First-principles data

GeS in Imm2, No. 44 by r2SCAN+D4 → mean atomic volume 26 Å3/atom; vs observed: GeS (Pnma): volume 20.54 Å³/atom (diffraction)